Calculations on C5H16CrN2O4 in P-1 with r²SCAN+rVV10 yield an average Bader volume of N of 12.7 Å^3, an average Bader volume of H of 4.7 Å^3, an average Bader volume of Cr of 7.4 Å^3, an average Bader volume of C of 8.0 Å^3 and an average Bader volume of O of 17.4 Å^3.
Calculations on AuRuNb2 in P4/mmm with r²SCAN yield an unscreened intraband plasma energy of 6.26 eV, a lowest plasmon excitation energy of 13.01 eV, a −Re(ε)/Im(ε) at a wavelength of 633 nm of 0.15, a fraction of incident sunlight absorbed by an opaque specimen of 34 %, a visible transmittance T_vis at a film thickness of 10 nm of 15 % and a width of the energy range where the principal components of Re ε differ in sign of 0.00 eV.
Calculations on ZnRb4F6 in R-3c with r²SCAN yield a splitting of the top two valence bands of 0.00 eV.
Calculations on InRhSr6Ba2 in Fm-3m with r²SCAN yield a volume of 50.7 A^3/atom.
With r²SCAN, we obtain for Rh2MgSc in P4/mmm a CIELAB lightness L* of 78, a CIELAB a* of -1, a b* value of 4 and a CIE 1976 a,b chroma of 4.
Experimentally, Pt3U (P63/mmc) has a Debye temperature of 217 K (single crystal, from elastic constants, from ultrasonic sound velocities). With r²SCAN, we obtain for Pt3U in P63/mmc (remark: metallic, and in good metals electrons carry most of the heat) a ratio of bulk modulus to shear modulus of 4.83, a longitudinal wave speed c_L of 3.69 km/s, a transverse acoustic velocity of 1.49 km/s, a mean sound speed of 1.68 km/s, a Debye temperature (Θ_D) of 192 K and an amorphous limit of the lattice thermal conductivity of 0.54 W/m·K.
Calculations on Ta2Ca3O8 in I41/a with r²SCAN yield a ratio of bulk modulus to shear modulus of 2.10, a longitudinal wave speed c_L of 5.99 km/s, a transverse acoustic velocity of 3.23 km/s, a mean sound speed of 3.61 km/s, a Debye temperature (Θ_D) of 455 K and an amorphous limit of the lattice thermal conductivity of 1.2 W/m·K.
With r²SCAN, we obtain for Al2Au2MgBa in P-3m1 a n(Ba 5p) per atom summed over filled states of 6.0, a normalized first moment of the occupied Ba 5p projected density of states about E_F of -13.89 eV, a n(Au 5d) per atom summed over filled states of 9.7, a normalized first moment of the occupied Au 5d projected density of states about E_F of -5.31 eV, a n(Al 3p) per atom summed over filled states of 2.8 and a normalized first moment of the occupied Al 3p projected density of states about E_F of -2.81 eV.
Calculations on BiRhZr6 in Pm-3 with r²SCAN (remark: metallic, and in good metals electrons carry most of the heat) yield a ratio of bulk modulus to shear modulus of 3.79, a longitudinal wave speed c_L of 4.26 km/s, a transverse acoustic velocity of 1.88 km/s, a mean sound speed of 2.12 km/s, a Debye temperature (Θ_D) of 228 K and an amorphous limit of the lattice thermal conductivity of 0.58 W/m·K.
Calculations on Au3PdLa3 in Imm2 with r²SCAN yield an enthalpy of formation of -0.89 eV per atom.
With r²SCAN, we obtain for Ta4Sb in I4/m an average partial charge on tantalum by Bader partitioning of 0.23 e and an average partial charge on antimony by Bader partitioning of -0.90 e.
Calculations on Nb5Ta6Ti in Immm with r²SCAN yield an interband contribution to ε_2 at 0.5 eV of 125, an interband contribution to ε_2 at 0.75 eV of 33, an interband contribution to ε_2 at 1 eV of 17, an interband contribution to ε_2 at 1.25 eV of 14, an interband contribution to ε_2 at 1.5 eV of 11 and an interband contribution to ε_2 at 2 eV of 10.
Calculations on C16H12N2NiO8S4 in P-1 with r²SCAN+rVV10 yield a splitting of the top two valence bands of 0.05 eV.
With r²SCAN+rVV10, we obtain for Ir3NiSb12 in R-3 an electric field gradient (EFG) V_zz at nickel nuclei of -1.34 ×10²¹ V/m², a nickel electric field gradient (EFG) asymmetry parameter of 0.00, a Ni quadrupolar coupling constant C_Q (absolute value) of 5.24 MHz and a highest pure quadrupole resonance frequency of nickel of 2.62 MHz.
In the lab, CaBa3Sb2O9 (C2/c) shows a volume of 15.42 Å³/atom (298 K, diffraction). Calculations on CaBa3Sb2O9 in P-3m1 with r²SCAN yield a volume of 14.6 A^3/atom.
With r²SCAN, we obtain for Ba3In9Sn2 in Immm a reflectance (λ = 450 nm) of 63 %, a reflectance (λ = 550 nm) of 62 %, a reflectance (λ = 633 nm) of 62 % and a reflectance (λ = 650 nm) of 62 %.